Na3AlTe3 (P21/c): calculated and measured properties

### Volume
| source | value | notes |
|---|---|---|
| r2SCAN meta-GGA | 31.23 Å³/atom | calculated |
| r2SCAN+rVV10 | 30.55 Å³/atom | calculated |
| expt. | 31.50 Å³/atom | diffraction |